Calculated properties

Ag2Ni3SbO8 in R-3m (at 12 GPa) was studied in PET-OMat-S (machine-learned potential), where its atomic volume equals 11.2 A^3/atom.

Within DFT (LDA), LiAlS2 (lithium aluminum disulfide) in No. 156 (remark: without LO-TO splitting) is found to have a highest phonon wavenumber at q = 0 (without LO–TO splitting) of 567 cm⁻¹.

Within WC, IrNiCuAl in P4mm is found to have a N(E) within ~0.2 eV of EF of 0.662 states/eV per atom and an avg. Fermi velocity vF of 3.189 10⁵ m/s.

ordered As2Se0.5S0.5 in No. 156 was studied in rev-vdW-DF2, where its atomic volume equals 21.5 A^3/atom.

ordered Ga0.25Sc0.75N in No. 25 (at p = 2 GPa) was studied in SevenNet-l3i5 (machine-learned potential), where its atomic volume equals 12.8 A^3/atom.

CdPbSe2 in No. 123 was studied in DFT (LDA), where its incompressibility equals 65 GPa.

NaMgBi in No. 129 was studied in DFT-r2SCAN, where its atomic volume equals 28.9 A^3/atom.

ZrSiC2 in No. 156 was studied in DFT-r2SCAN (remark: doubtful), where its orientationally averaged effective hole mass (harmonic average) equals 0.426 mₑ.

Ni2Cu in I4/mmm (+1% biaxial strain in the (001) plane) was studied in MEAM (force field), where its energy difference ΔE with respect to the unstrained lattice equals 1.329 meV per atom and its ⟨σ∥⟩ (tension positive) equals 1.868 GPa.

Zn2SnGeO6 in No. 146 was studied in DFT (LDA), where its CBM effective mass equals 0.17 mₑ.

Within DFT-PBEsol, Li3FeN2 in Ibam (-2.4% uniaxial strain along [010]) is found to have an atomic volume of 8.4 A^3/atom.

Within DFT-PBEsol, KAu3NI in P3m1 (remark: doubtful) is found to have a N(E) within ~0.2 eV of EF of 0.058 states/eV per atom.

Within DFT-r2SCAN, CdHg2ZnTe4 in No. 25 is found to have a formation energy from the elements of -0.37 eV per atom.

Within DFT (LDA), a sheet of GaTe (+1% biaxial strain in its plane) is found to have a computed Eg^dir of 1.503 eV.

Within DFT-PBEsol, ordered Ge0.125Si0.875 in No. 6 ([001] axis strained by +2.4%, remaining dimensions unchanged) is found to have an energy difference ΔE with respect to the unstrained lattice of 6.368 meV per atom and a uniaxial stress (tension positive) of 4.125 GPa.

ordered Mg0.2Zn0.8O in No. 160 was studied in rigid-ion Morse (force field), where its isotropic shear modulus μ (Hill approximation) equals 36.23 GPa, its Young's modulus (Voigt–Reuss–Hill average) equals 100.3 GPa, its elastic stiffness constant C11 equals 216.3 GPa, its elastic stiffness constant C12 equals 118.1 GPa, its elastic stiffness constant C13 equals 100.4 GPa and its elastic stiffness constant C33 equals 233.7 GPa.

Experimentally, ZnS (4-layer polytype, P63mc) has a volume of 19.81 Å³/atom (diffraction). Within PET-OMat-S (machine-learned potential), 18R-zinc sulphide in No. 160 is found to have an atomic volume of 20.2 A^3/atom.

Within PBE+U, Ba2SrCr2O6 in No. 139 is found to have a formation energy from the elements of -2.73 eV per atom.

Within DFT-r2SCAN, Hf6TaNbC8 in C2/m (-1.5% biaxial strain in the (001) plane) is found to have a maximum distance from Hf to its first-shell neighbors of 2.310 angstrom and an out-of-plane strain normal to (001) of 0.778 %.

When unstrained InGaZnO4 (amorphous) is measured, the electron mass is 0.34 m_e. Within DFT-PBE, InGaZnO4 (IGZO) in No. 160 (+2% biaxial strain in (0001), no Poisson relaxation) is found to have a CBM effective mass of 0.18 mₑ.

Within MACE-MPA-0 (machine-learned potential), BeZnS2 in P3m1 (remark: without LO-TO splitting) is found to have a highest phonon wavenumber at q = 0 (without LO–TO splitting) of 517 cm⁻¹.

Within DFT-PBEsol, HfNbO4 in P-4m2 (-1% uniaxial strain along [001]) is found to have an a-axis length of 3.547 angstrom, a c-axis lattice parameter of 4.985 angstrom, a calculated density of 8.881 g/cc, an average distance from each atom to its closest neighbor of 2.053 angstrom, a smallest first-neighbour distance of hafnium of 2.063 angstrom and a maximum distance from Hf to its first-shell neighbors of 2.063 angstrom.

In the lab, Mn (α, I-43m) shows a bulk modulus of 120 GPa. Within MACE-MPA-0 (machine-learned potential), Mn (manganese) in No. 229 (remark: not the ground state) is found to have an incompressibility of 115 GPa.

In the lab, unstrained InSe (P-6m2) shows a = 4.005, c = 16.64 Å (X-ray diffraction). In the lab, unstrained InSe (phase not stated) shows a density of 5.55 g/cm³. ε-indium monoselenide ((0001) biaxial strain, ε = +1%) was studied in PBE+D3(BJ), where its a-axis length equals 4.064 angstrom, its c-axis lattice parameter equals 16.43 angstrom, its calculated density equals 5.476 g/cc, its average distance from each atom to its closest neighbor equals 2.665 angstrom, its smallest first-neighbour distance of indium equals 2.664 angstrom and its maximum distance from In to its first-shell neighbors equals 2.785 angstrom.